DFT results

In experiments on O4SiZr (phase not stated), the band gap is 6.5 eV. O₄SiZr [No. 26] was studied in HSE06@PBE, where its theoretical band gap equals 6.45 eV.
Measurements on bulk CSi (2H, P63mc) find a band gap of 3.2 eV. Within LDA, a 2H-CSi(10-10) slab [No. 186] (slab thickness 16.1 Å, H-passivated) is found to have a theoretical band gap of 2.45 eV.
an AsGaInSb(11-20) slab [No. 160] (thickness t = 4.4 Å) was studied in PBE, where its theoretical band gap equals 1.29 eV.
Within HSE06@PBE, O₈Sn₇Zn [No. 8] is found to have a theoretical band gap of 1.29 eV.
CuMg₂O₄Zn [No. 6] was studied in RPBE, where its theoretical band gap equals 0.00 eV.
The (100) surface of LiCuO2 [C2/m] (10.0 Å film) was studied in HSEsol (remark: doubtful: the step to a band edge, which was taken from another method's bands, may not hold here), where its theoretical band gap equals 2.17 eV.
Within PBEsol, a GeNiTi(010) slab [No. 62] (thickness t = 3.8 Å) is found to have a theoretical band gap of 0.00 eV.
Within r2SCAN+rVV10, InN₃ScY [No. 107] is found to have a theoretical band gap of 1.03 eV.
Within MS2, the (11-20) surface of Si2GeSn [R3m] (6.2 Å film, hydrogen-capped) is found to have a theoretical band gap of 1.86 eV.
Within PBE, a (0001) film of Al2O3 (about 9 Å thick) is found to have a theoretical band gap of 4.89 eV.
Within r2SCAN+D3(BJ)-ATM, ThSiO4 [I41/amd] is found to have a theoretical band gap of 5.63 eV.
Co₆Ge₂Si₄Zr [No. 156] was studied in r2SCAN+rVV10, where its theoretical band gap equals 0.00 eV.
Al₂As₂Ga₃InN₄ [No. 1] was studied in HSE06@PBE, where its theoretical band gap equals 2.14 eV.
Within PBE, a N₃Ti₂Zr(001) slab [No. 71] (thickness t = 18.6 Å) is found to have a theoretical band gap of 0.00 eV.
Al₃In₃O₁₂W [No. 146] was studied in PBE0, where its theoretical band gap equals 5.22 eV.
Within PBE0, Al₃BP₄ [No. 9] is found to have a theoretical band gap of 2.57 eV.
A two-dimensional structure of BiSbSeTe₂ [No. 10] (1-layer) was studied in PBEsol+D3(BJ), where its theoretical band gap equals 0.74 eV.
Within HSE06+D3(BJ)-ATM, MgCdZnO3 [P3m1] is found to have a theoretical band gap of 2.71 eV.
Measurements on bulk Cu (phase not stated) find a band gap of 0 eV (a metal, no gap). The (0001) surface of hcp Cu [P63/mmc] (19.1 Å film) was studied in revPBE, where its theoretical band gap equals 0.00 eV.
Experiment gives bulk GeP (C2/m) a band gap of 0.9 eV. Within r2SCAN+rVV10, a two-dimensional structure of GeP [No. 12] (3-layer) is found to have a theoretical band gap of 0.72 eV.
Within PBE+rVV10L, ordered FeSn₀.₂₅Si₀.₇₅ [No. 146] is found to have a theoretical band gap of 0.00 eV.
Within PBEsol, FeMo₃ [No. 225] is found to have a theoretical band gap of 0.00 eV.
a N₅Sc₄Y(110) slab [No. 87] (thickness t = 5.1 Å) was studied in LAK, where its theoretical band gap equals 1.71 eV.
an ordered Mg₀.₆Zn₀.₄O(100) slab [No. 12] (thickness t = 13.0 Å) was studied in PBE (remark: doubtful: the gap is so narrow that the bands may be crossed or inverted), where its theoretical band gap equals 0.13 eV.